Task: estimate the optB88-vdW result for monoclinic RhClI2 (space group C2/m, No. 12).
Answer: E_f -0.7 eV per atom

Task: estimate the Tersoff (force field) result for wurtzite ZnO (biaxial ε∥ = +1.6%, (10-10) plane).
Answer: mean atomic volume 12 Å3/atom
When unstrained ZnO (P63mc) is measured, the volume is 11.90 Å³/atom (298 K, diffraction).

Q: What does PBEsol give for LuWN3 (space group Pm)?
A: The lowest optical phonon frequency at Γ (imaginary shown as negative) is 120.9 cm-1.

Task: estimate the PET-MAD-S 1.6 (machine-learned potential) result for LiAuGe2 (space group P-6m2).
Answer: lowest optical phonon frequency at Γ (imaginary shown as negative) -46.42 cm-1

Q: What does r2SCAN+rVV10+SOC give for cubic PbPo (space group F-43m, No. 216)?
A: The calculated energy band gap is 0.0 eV.

Task: estimate the r2SCAN+D3(BJ) result for cubic NO2 (space group Im-3, No. 204).
Answer: lowest optical phonon frequency at Γ (imaginary shown as negative) 60.92 cm-1

Q: What does PBEsol give for hexagonal YHf2B6 (space group P6/mmm, No. 191) (remark: without LO-TO splitting)?
A: The highest phonon wavenumber at q = 0 (without LO–TO splitting) is 817 cm-1.

Task: estimate the HISS+SOC result for orthorhombic Ga5BSb6 (space group Pmm2, No. 25).
Answer: calculated minimum direct band gap 0.746 eV

Task: estimate the r²SCAN result for tetragonal CsLiHgSe2 (space group I-4m2, No. 119).
Answer: mean atomic volume 29 Å3/atom

Q: What does PBEsol give for trigonal BaGaPO (space group P3m1, No. 156)?
A: The bulk modulus is 66 GPa.

Task: estimate the BEEF-vdW result for tetragonal VIr2Rh (space group P4/mmm, No. 123) (biaxial ε∥ = +2%, (110) plane).
Answer: near-Fermi-level density of states (DOS, window half-width ≈ 0.2 eV) 0.618 states/eV per atom, avg. Fermi velocity vF 4.467 10⁵ m/s, strain energy per atom 20.91 meV per atom and avg. in-plane stress (+ = tension) 11.57 GPa

Task: estimate the HSE06 result for rhombohedral ordered Cd0.6Hg0.4S (space group R3m, No. 160).
Answer: calculated minimum direct band gap 1.145 eV

Q: What does r²SCAN give for Cu2ZnSiS2Se2 (space group Fmm2)?
A: The directionally averaged hole effective mass (harmonic mean) is 0.464 mₑ.

Task: estimate the PET-MAD-S 1.6 (machine-learned potential) result for tetragonal BeCN2 (space group I-42d, No. 122).
Answer: E_f -0.6 eV per atom

Q: What does PET-MAD-S 1.6 (machine-learned potential) give for LiMg3La2Pd4 (space group C222)?
A: The E_f is -0.7 eV per atom.

Task: estimate the r²SCAN result for monoclinic InGaAlP2As (space group Cm, No. 8).
Answer: directionally averaged hole effective mass (harmonic mean) 0.221 mₑ, highest Γ-point phonon frequency of the simulation cell 428.1 cm-1 and energy of mixing ΔE_mix (reference states: Ga2AlP2As and In2AlP2As, both in space group Cm) 9.700 meV per atom

Q: What does PBEsol give for monoclinic Gd3Rb2TlS6 (space group C2/m, No. 12)?
A: The mean separation ⟨d⟩ between thallium and its 6 closest neighbors is 3.240 angstrom and the mean separation ⟨d⟩ between rubidium and its 6 closest neighbors is 3.262 angstrom.

Q: What does HISS give for triclinic ZnIn3AsTe4 (space group P1, No. 1)?
A: The electron effective mass m* is 0.12 mₑ.

Task: estimate the HISS result for CaYB2O6 (space group R-3).
Answer: GH 41.85 GPa, E_VRH 110.5 GPa, elastic stiffness coefficient c11 191.0 GPa, elastic stiffness coefficient c12 85.00 GPa, elastic stiffness coefficient c13 73.60 GPa and elastic stiffness coefficient c33 114.8 GPa

Q: What does r²SCAN give for triclinic In2AlGaB2N6 (space group P1, No. 1)?
A: The static dielectric constant is 11.

Task: estimate the r²SCAN result for monoclinic Ti2TaW5 (space group C2/m, No. 12) ((001) biaxial strain, ε∥ = +4.5%, ε⊥ = 0) (remark: without LO-TO splitting).
Answer: highest phonon wavenumber at q = 0 (without LO–TO splitting) 265 cm-1

Task: estimate the HSE06 result for tetragonal ScZrZnCd (space group I4/mmm, No. 139) (in the unit cell of YZrZnCd).
Answer: near-Fermi-level density of states (DOS, window half-width ≈ 0.2 eV) 0.690 states/eV per atom

Q: What does HSE06 give for orthorhombic LaSrSb2As2 (space group Amm2, No. 38)?
A: The calculated energy band gap is 0.0 eV.

Q: What does PBEsol give for monoclinic BaPd2Sn2 (space group C2/m, No. 12) (uniaxial [100] strain of +1.6%)?
A: The near-Fermi-level density of states (DOS, window half-width ≈ 0.2 eV) is 0.547 states/eV per atom, the strain energy per atom is 0.832 meV per atom and the uniaxial tensile stress (negative in compression) is 0.780 GPa.

Q: What does PBEsol give for NaLiBe2Sb2 (space group C2/m) (remark: doubtful)?
A: The mean high-frequency relative permittivity is 10.76 and the static refractive index n(0) averaged over directions is 3.280.

Q: What does r²SCAN give for trigonal Th2N2Se (space group P-3m1, No. 164) (uniaxial [1-100] strain of -1%)?
A: The lowest optical phonon frequency at Γ (imaginary shown as negative) is 97.61 cm-1, the mean high-frequency relative permittivity is 7.403 and the static refractive index n(0) averaged over directions is 2.721.

Task: estimate the SevenNet-0 (machine-learned potential) result for Nb4Ni4SiGe3 (space group I4mm) (-0.75% uniaxial strain along [110]).
Answer: strain energy per atom 0.143 meV per atom and uniaxial tensile stress (negative in compression) -0.422 GPa

Task: estimate the PBEsol+D3 result for rhombohedral ordered Ga0.5Al0.5Bi (space group R3m, No. 160).
Answer: near-Fermi-level density of states (DOS, window half-width ≈ 0.2 eV) 0.050 states/eV per atom

Task: estimate the BLYP result for cubic Hf3SiO8 (space group P-43m, No. 215) (in the unit cell of Hf3GeO8).
Answer: calculated minimum direct band gap 4.236 eV

Q: What does MACE-MPA-0 (machine-learned potential) give for cubic CaCu4Cd (space group F-43m, No. 216)?
A: The E_f is -0.1 eV per atom.

Q: What does HSE06 give for monoclinic InAl3Sb2As2 (space group Cm, No. 8) (biaxial ε∥ = +1.6%, (010) plane)?
A: The calculated energy band gap is 0.4 eV.

Q: What does LDA give for orthorhombic ordered Rb0.6K0.4I (space group Immm, No. 71)?
A: The electron effective mass m* is 0.30 mₑ.